Calculated properties

HSE06@PBE run on cubic calcium fluoride finished: calculated lowest direct bandgap = 9.472 eV; vs measured: smallest direct gap 12.1 eV (far-UV reflectance)
DFT-PBEsol run on B2SbAs (space group P-4m2), neutral V_As defect, simulation box of 32 atoms finished: mean outward NN displacement Δr around the defect = 0.213 Å, maximum displacement of a host atom from its unrelaxed position = 0.222 Å
DFT-PBE run on TaAsP (space group P2/m), (001) face, 20.0-Å-thick slab finished: average nearest-neighbor distance = 2.515 Å, film thickness measured between the outermost atomic centers = 18.28 Å, shortest interatomic distance = 2.249 Å
MACE-MPA-0 (machine-learned potential) run on TiO2 (titania) (space group Pnma), (010) face, 9.4-Å-thick slab finished: specific surface energy = 0.53 J/m^2; vs measured: TiO2 (rutile, P42/mnm): mean surface energy 2.2 J/m² (anhydrous surface)
PBEsol+D3(BJ)-ATM+SOC run on 3R-tungsten disulphide finished: CBM effective mass = 0.46 mₑ
DFT (LDA) run on Fe2CoNi (space group P4/mmm), (110) surface, 5.1 Å film finished: net spin moment = 1.74 μB per atom
DFT-PBEsol run on TaTiO4 (space group Cmmm), (010) face, 10.1-Å-thick slab finished: average nearest-neighbor distance = 1.948 Å, film thickness measured between the outermost atomic centers = 9.363 Å, shortest interatomic distance = 1.848 Å
rev-vdW-DF2 run on BeCl2 (beryllium chloride) (space group P-3m1), 2D sheet, 3 ML finished: ionization potential (IP) = 7.77 eV
PBE+D4 run on BN (boron nitride), 2D sheet finished: ionization potential (IP) = 5.92 eV
HSEsol run on ordered Ga0.875Al0.125P0.75Sb0.25 (space group Pm), neutral Ga_Sb defect (next to 2 Al and 2 Ga), simulation box of 32 atoms finished: largest on-site spin moment = 0.000 μ_B
DFT-PBEsol run on L12 Cu3Al (space group Pm-3m) finished: Hill-averaged shear modulus GH = 53.52 GPa, VRH Young's modulus = 143.5 GPa, alloy formation energy referenced to the Fm-3m phases of aluminum and copper = -183.7 meV atom⁻¹, ν (Hill average) = 0.341, longitudinal wave velocity of the polycrystalline aggregate = 5.430 km/s, isotropic aggregate VS = 2.668 km/s; vs measured: Cu3Al (bcc, Im-3m): Young's modulus 81.4 GPa (polycrystal, 873 K)
AM05 run on In2AsSb (space group P3m1), (11-20) surface, 8.9 Å film finished: conduction band minimum below the vacuum level = 3.86 eV
PBE+D3(BJ) run on AlN (aluminum nitride) (remark: doubtful: it includes the strain energy of another functional's geometry) finished: ΔHf = -1.43 eV atom⁻¹; vs measured: formation enthalpy -1.565 eV/atom
PBE+D3(BJ) run on VOClBr (space group Imm2), 2D sheet, 1 layer thick finished: net spin moment = 0.25 μB per atom
revPBE run on NiSi2 (space group Fm-3m), (110) surface, 11.5 Å film (remark: doubtful: it includes the strain energy of another functional's geometry) finished: specific surface energy = 1.04 J/m^2
PBE+D4 run on Ga3AsBi2 (space group Imm2) (remark: doubtful) finished: D(E) averaged from about 0.2 eV below to about 0.2 eV above EF = 0.058 states/eV per atom
DFT-r2SCAN run on ordered In0.6Al0.4As0.4Sb0.6 (space group Imm2), (100) face, 4.4-Å-thick slab finished: conduction band minimum below the vacuum level = 3.84 eV
DFT-PBEsol run on CdPbTe2 (space group R-3m), (11-20) face, 6.6-Å-thick slab finished: specific surface energy = 0.44 J/m^2
DFT-r2SCAN run on Pd4Se (space group P-421c) finished: D(E) averaged from about 0.2 eV below to about 0.2 eV above EF = 0.462 states/eV per atom
DFT-PBEsol run on ordered CdSe0.4Te0.6 (space group I-4m2), (100) face, 9.0-Å-thick slab finished: conduction band minimum below the vacuum level = 4.11 eV
DFT-PBEsol run on Hf2CN (space group C2/m), neutral V_Hf defect (site 2 of 3), vs. pure elements, 24 atoms/cell (remark: doubtful: it includes the strain energy of another functional's geometry) finished: energy of formation = 6.74 eV
DFT-HSE06 run on Zn2AsBr (space group R3m), (11-20) surface, 8.1 Å film finished: conduction band minimum below the vacuum level = 3.59 eV
DFT-HSE06 run on Sn2SiGeO8 (space group Immm) finished: calculated energy gap = 3.39 eV
DFT (LDA) run on TiSi5C6 (space group P3m1) finished: calculated largest energy gap near the Fermi level = 0.893 eV, calculated highest occupied to lowest unoccupied eigenvalue gap = 0.893 eV